Computed values

| crystal | symmetry | system | theory | remark | result | experimental value |
|---|---|---|---|---|---|---|
| C1 Mg1 N2 | - | slab cut parallel to the (11-20) plane, thickness ≈ 8 Å, Cd substituted for the outermost Mg | HISS+SOC | - | calculated smallest direct gap 4.444 eV | - |
| Hf3 Si1 (111) | Pm-3m | 7.3 Å slab | HSE | doubtful: it includes the strain energy of another functional's geometry | surface energy 1.8 J/m2 | - |
| S1 Sn1 (100) | P4/nmm | 10.4 Å slab | HSE | - | calculated band gap 0.8 eV | bulk S1 Sn1 (alpha-S1 Sn1, orthorhombic Pnma): band gap = 1.05 eV |
| UB2O6 | C2 | sheet, 1 layer | MACE-MPA-0+D3(BJ) (machine-learned potential) | - | cleavage energy 0.4 J/m2 | - |
| N2 O1 Zr8 | C2/m | - | r2SCAN+SOC | - | density of states within about 0.4 eV of the Fermi level 0.564 states/eV per atom | - |
| SrIr2Si2 | I4/mmm | (100) surface, 8.2 Å film | r²SCAN | - | surface energy 1.6 J/m2 | - |
| Mn1 Pd6 Sb1 | P4/mmm | - | PBEsol+DMFT | - | largest lasting moment of a d shell in the paramagnet 4.194 μB; largest instantaneous moment of a d shell 4.264 μB | - |
| Hf2 N1 Zr1 (100) | Pnna | 11.1 Å slab | HSE | - | work function 3.2 eV | - |
| In1 Ir4 Se8 | I-4m2 | neutral point defect In_Se (3-fold site), 26-atom supercell | r²SCAN | - | mean outward shift of the defect site's first shell of neighbours -0.117 Å; largest shift of a host atom 0.184 Å | - |
| Al2 O6 Pb1 Zr1 (11-20) | P-3m1 | 5.2 Å slab | HISS+SOC | - | ionization energy 5.6 eV | - |
| Br6 Ge2 Pb1 | R-3m | neutral point defect Ge_i, 36-atom supercell | B1WC | - | calculated widest gap near the Fermi level 1.284 eV; calculated gap between filled and empty levels 1.281 eV | - |
| Au4 Ba3 Cu2 (010) | C2/m | 9.2 Å slab | MACE-MPA-0 (machine-learned potential) | - | surface energy 0.6 J/m2 | - |
| Mg1 Sn1 Ti2 | P4/mmm | neutral point defect Ti_Sn, 32-atom supercell | r2SCAN+SOC | - | density of states within about 0.4 eV of the Fermi level 0.991 states/eV per atom | - |
| Te1 Zn1 | - | point defect P_Zn, on 1 of 16 sublattice sites | r²SCAN | - | lattice constant a 6.140 Å; mean distance from the doped site to its 4 nearest neighbours 2.795 Å; change in volume per atom 1.318 % | - |
| Pd2NiSb6 | P-31m | (10-10) surface, 11.4 Å film | HSE | - | density of states within about 0.2 eV of the Fermi level 0.453 states/eV per atom | - |
| Ru1 V7 (100) | I4/mmm | 10.5 Å slab | HSE12 | - | work function 4.9 eV | - |
| Hf3 N4 Nb1 | R-3m | point defect Ta_Nb, on 1 of 4 sublattice sites | r2SCAN+SOC | - | substitution energy 0.3 eV | - |
| Ge1 In1 Sb1 Te4 | R3m | two-dimensional structure, thickness 1 layer | r2SCAN+rVV10 | doubtful | ionization energy 4.9 eV | - |
| ordered SnS1.5Te0.5 | P3m1 | point defect Se_S (site 3 of 6), on 1 of 18 sublattice sites | HSE06+D3(BJ) | - | density of states within about 0.4 eV of the Fermi level 0.134 states/eV per atom | - |
| Ba1 Pd1 Sb2 Zn1 | Cmme | point defect P_Sb (4-fold site), on 1 of 12 sublattice sites | r²SCAN | - | lattice constant a 6.762 Å; lattice constant b 6.772 Å; lattice constant c 10.88 Å; mean distance from the doped site to its 4 nearest neighbours 2.507 Å; change in volume per atom -1.565 % | - |
| Al5 Sc2 Zr1 (100) | I4/mmm | 4.1 Å slab | mBEEF | - | work function 3.9 eV | - |
| Ga1 Nb2 O8 Sc1 | P-1 | - | GGA-PBEsol | - | energy of formation -2.8 eV/atom | - |
| C1 Hf1 S1 Zr1 | P6_3mc | point defect Br_S, on 1 of 8 sublattice sites | r²SCAN | - | density of states within about 0.4 eV of the Fermi level 0.250 states/eV per atom | - |
| As1 Fe1 Mn2 | F-43m | - | optB88-vdW | - | density of states within about 0.4 eV of the Fermi level 0.757 states/eV per atom; spin polarisation near the Fermi level 75.84 %; largest spin moment on one atom 2.576 μB | - |
| Cu1 V3 | Cmmm | - | r²SCAN | - | lattice constant a 3.083 Å; lattice constant b 3.901 Å; lattice constant c 8.489 Å; density 7.039 g/cm³; mean distance to the nearest neighbour 2.486 Å; shortest distance between two atoms 2.486 Å | - |
| Mg2 N4 Si1 Ti1 | Pmn2_1 | neutral point defect V_Si, 32-atom cell, chemical potentials of the pure elements | r2SCAN+rVV10 | - | defect formation energy 12.0 eV | - |
| Nb5 Ta2 (110) | I4/mmm | 6.9 Å slab | GGA-PBEsol | - | work function 4.8 eV | - |
| RhZn2Ga | P63/mmc | (0001) surface, 7.9 Å film | DFT-LDA | doubtful: it includes the strain energy of another functional's geometry | surface energy 1.2 J/m2 | - |
| O4 Ti1 V1 (100) | Pmma | 3.8 Å slab | GGA-PBEsol | - | calculated band gap 0.0 eV | - |
| Mn3 Se6 V1 | R3 | point defect Co_Mn (site 2 of 3), on 1 of 9 sublattice sites | r²SCAN | not the ground state | density of states within about 0.4 eV of the Fermi level 0.387 states/eV per atom; spin polarisation near the Fermi level 95.89 %; net spin moment of the cell 38 μB; largest spin moment on one atom 4.079 μB | - |
| Al9 Mo1 Pt1 W1 | P312 | - | N12-SX | - | density of states within about 0.4 eV of the Fermi level 0.361 states/eV per atom | - |
| YbAgBi | P63mc | (11-20) surface, 9.6 Å film | r²SCAN | doubtful: the average over energy may be far from the value at the Fermi level itself, and can even change the other way | density of states within about 0.2 eV of the Fermi level 2.832 states/eV per atom | - |